Computed values

NbCoPdSi2 (I-4m2) was studied in GGA-PBEsol, where its frequency of the lowest Γ-point optical mode (negative values denote imaginary frequencies) equals 117.8 cm⁻¹. H3OBr (R3m) was studied in SevenNet-0+D3(BJ) (machine-learned potential), where its frequency of the lowest Γ-point optical mode (negative values denote imaginary frequencies) equals 149.5 cm⁻¹. Within r2SCAN+D3(BJ), Ti2SnN (R3m) is found to have a mean atomic volume of 14.0 A^3/atom. B1 InN (biaxially strained by -2.4% in the (110) plane) was studied in PET-OMAD-S (machine-learned potential), where its E_strain equals 16.85 meV per atom and its mean in-plane stress σ∥ (positive = tensile) equals -9.128 GPa. Within vdW-DF3-opt1, SnGe2Si2 (R3m) is found to have an average DOS within approximately ±0.2 eV of the Fermi level of 0.030 states/eV per atom. LiGaSe2 (P-4m2) was studied in HSE, where its theoretical lowest direct bandgap equals 2.321 eV. In experiments on LiGaSe2 (Pna21), the band gap is 3.66 eV (at 80 K, from the optical absorption edge, on a single crystal). MoNAs (Cmc21) was studied in vdW-DF3-opt2, where its average DOS within approximately ±0.2 eV of the Fermi level equals 0.288 states/eV per atom. Within AM05, Mg2Pb3 (R-3m) is found to have an elastic stiffness constant C11 of 53.59 GPa, an elastic stiffness constant C12 of 34.39 GPa, an elastic stiffness constant C13 of 31.84 GPa, an elastic stiffness constant C33 of 52.66 GPa and an elastic stiffness constant C44 of -8.03 GPa. ordered In0.25Ga0.75Sb0.75As0.25 (Pmm2) was studied in r²SCAN, where its frequency of the lowest Γ-point optical mode (negative values denote imaginary frequencies) equals 43.43 cm⁻¹. Within HSE, NbTa4Mo (P3m1) is found to have an average DOS within approximately ±0.2 eV of the Fermi level of 0.890 states/eV per atom. ordered Ti0.5Zr0.5NbSi (I4mm) was studied in GGA-PBEsol (remark: without LO-TO splitting), where its highest Γ-point phonon frequency equals 394 cm⁻¹. Within rSCAN, CoAl (R-3m) is found to have an average DOS within approximately ±0.4 eV of the Fermi level of 0.455 states/eV per atom. Within r²SCAN, ordered YSc0.5In0.5N2 (P4/mmm) (remark: without LO-TO splitting) is found to have a highest Γ-point phonon frequency of 502 cm⁻¹. La2NiPtZn (Cm) was studied in r²SCAN, where its mean atomic volume equals 21.7 A^3/atom. Within LDA, YMgNS (R-3m) is found to have a theoretical lowest direct bandgap of 2.118 eV. Within LDA, Al2AsSbO8 (Cmmm) is found to have an effective mass of electrons of 0.31 mₑ. Mo6PtCu (Pm-3) was studied in GGA-PBEsol, where its mean atomic volume equals 14.8 A^3/atom. Pt (Fm-3m) (biaxially strained by +0.5% in the (110) plane) was studied in GGA-PBEsol, where its e-ph coupling constant equals 0.539 and its electron mean free path (EMFP) at room temperature equals 5.853 nm. Experimentally, unstrained Pt (Fm-3m) has an electron–phonon coupling constant of 0.6 (empirical, from tunnelling, Tc and specific heat). K6B2SbAsP2 (P1) was studied in r²SCAN, where its formation enthalpy equals -0.48 eV per atom. Within PET-OMat-S (machine-learned potential), CdZn2Te3 (P31m) (remark: without LO-TO splitting) is found to have a highest Γ-point phonon frequency of 172 cm⁻¹. Within HISS, Y2OsAgC (P4/mmm) is found to have an average DOS within approximately ±0.2 eV of the Fermi level of 0.346 states/eV per atom, a polycrystalline shear modulus in the Voigt-Reuss-Hill approximation of 68.85 GPa, a polycrystalline Young's modulus (Hill) of 175.4 GPa, an elastic stiffness constant C11 of 235.1 GPa, an elastic stiffness constant C12 of 28.25 GPa and an elastic stiffness constant C13 of 54.64 GPa. Within r²SCAN, WNi3Zn2 (P4/mmm) is found to have an average DOS within approximately ±0.2 eV of the Fermi level of 0.514 states/eV per atom, a direction-averaged Drude plasma frequency of 5.317 eV, an in-plane Drude plasma frequency of 5.504 eV, a c-axis Drude plasma frequency of 4.920 eV, an orientationally averaged ρλ figure of merit of 10.11 10⁻¹⁶ Ω m² and a ρλ perpendicular to the c-axis of 9.312 10⁻¹⁶ Ω m². VTa (Cmmm) was studied in HSE, where its average DOS within approximately ±0.2 eV of the Fermi level equals 1.321 states/eV per atom and its average vF equals 4.684 10⁵ m/s. Within MACE-MPA-0 (machine-learned potential), CaZn3SeTe3 (R3m) ((0001) in-plane biaxial strain of +1.6%, no out-of-plane cell relaxation) is found to have an E_strain of 4.317 meV per atom and a mean in-plane stress σ∥ (positive = tensile) of 1.328 GPa. Within LDA, hcp Rh (P63/mmc) (pressurized to 8 GPa) (remark: doubtful) is found to have an average vF of 4.181 10⁵ m/s. Within r²SCAN, NbCu2Ag (P4/mmm) is found to have a mean atomic volume of 14.6 A^3/atom. Within MS2, Ca4Ni (Pm-3m) is found to have an average DOS within approximately ±0.2 eV of the Fermi level of 0.690 states/eV per atom. Within r2SCAN+D3(BJ), In3Te4 (R-3m) (+1.5% uniaxial deformation along [1-100], cell otherwise fixed) (remark: without LO-TO splitting) is found to have a highest Γ-point phonon frequency of 156 cm⁻¹. Li2ScAlO4 (I-42m) was studied in r²SCAN, where its directional harmonic mean hole mass ⟨1/mh*⟩⁻¹ equals 2.522 mₑ. Be2F3I (Cm) was studied in PET-MAD-S 1.6+D3(BJ) (machine-learned potential), where its mean atomic volume equals 18.9 A^3/atom. CaPbHf2O6 (Imm2) was studied in r2SCAN+rVV10, where its formation enthalpy equals -3.24 eV per atom. Within r2SCAN+D3(BJ), ZnInGaS4 (I-4) is found to have a theoretical band-gap energy of 2.45 eV.